| formula | space group | measured | functional | remark | result |
|---|---|---|---|---|---|
| Pd5Te6 | C2/m | - | r2SCAN+rVV10 | - | density 8.42 g/cm³; energy above competing phases 79 meV/atom; cohesive energy 3.65 eV/atom; states at Fermi level 0.63 per eV per atom |
| Bi₂OS₂ | No. 129 | optical gap = 0.99 eV (from a Tauc plot that assumes a direct transition, at an unstated temperature, by diffuse reflectance, on a powder) | rev-vdW-DF2 | - | calculated least direct gap 0.91 eV |
| double perovskite Sr₂CuIrO₆ | - | - | Meep, on r2SCAN with the gap of HSE06 | - | contrast of the mask's dense lines 99.6 %; mask's difference in best focus between two pitches 6.4 nm |
| Tl₂TcCl₆ | No. 225 | - | hybrid DFT (HSE06) | - | calculated band gap 2.88 eV |
| Zr₃Al₃C₅ | No. 194 | - | DFT (r2SCAN) | - | contrast of the reflectance between polarisations at 555 nm 12 points |
| Co2Te3O8 | C2/c | - | r2SCAN+U | without scattering by spins | lattice thermal conductivity along a at 300 K by the Boltzmann equation in r2SCAN+U 2.68 W/(m K); lattice thermal conductivity along b at 300 K by the Boltzmann equation in r2SCAN+U 2.45 W/(m K); lattice thermal conductivity along c at 300 K by the Boltzmann equation in r2SCAN+U 2.83 W/(m K); lattice thermal conductivity in its best direction at 300 K by the Boltzmann equation in r2SCAN+U 3.04 W/(m K); mean lattice thermal conductivity with one isotope of each element at 300 K by the Boltzmann equation in r2SCAN+U 2.63 W/(m K) |
| NdSb₃Te₆ | No. 11 | - | HSE06+D3 | - | volume 31.3 Å³/atom |
| La₅V₂O₁₂ | No. 5 | - | Boltzmann equation in r2SCAN+U | without scattering by spins | ratio of the best direction's lattice thermal conductivity to the worst's at 300 K by the Boltzmann equation in r2SCAN+U 1.33; lattice thermal conductivity in its worst direction at 300 K by the Boltzmann equation in r2SCAN+U 1.99 W/(m K); mean lattice thermal conductivity in r2SCAN+U at 300 K 2.34 W/(m K) |
| Bi₂₄V₂O₄₁ | No. 16 | - | DFT (r2SCAN) | - | hydrostatic piezoelectric coefficient 0.0 pC/N; largest piezoelectric shear coefficient 51.4 pC/N; largest coupling of a shear thickness vibration 3.7 % |
| Zr₃TaN₂ | No. 166 | - | r2SCAN, from the optical spectrum | - | plasma energy of the free electrons 4.01 eV |
| La₂SbO | No. 129 | - | DFT (r2SCAN) | - | bulk modulus 75 GPa |
| As₂SeS₂ | No. 14 | - | HSE06, on the structure from r2SCAN+rVV10 | - | electronic permittivity in HSE06 7.75 |